We ran vdW-DF3-opt2 on the (100) surface of LaAgCuGe2 (I-4m2) (6.4 Å film) and found that its work function is 4.15 eV.

When L12 Fe₃Ge is calculated with r2SCAN+rVV10, the DOS near EF (about ±0.4 eV) is 0.453 states/eV per atom, the spin polarization P close to the Fermi level is -3.55 % and the maximum spin magnetic moment on a single atom is 2.726 μB. When it is measured, the ordered moment is 2.2 μB (for Fe, magnetization and Mossbauer spectroscopy).

When TaH2 (Fm-3m) is calculated with MACE-MPA-0 (machine-learned potential), the volume per atom is 7.8 Å^3/atom.

We ran DFT-PBEsol on the (10-10) surface of BaPdIn (P-62m) (13.4 Å film) (remark: doubtful) and found that its DOS near EF (about ±0.2 eV) is 0.635 states/eV per atom.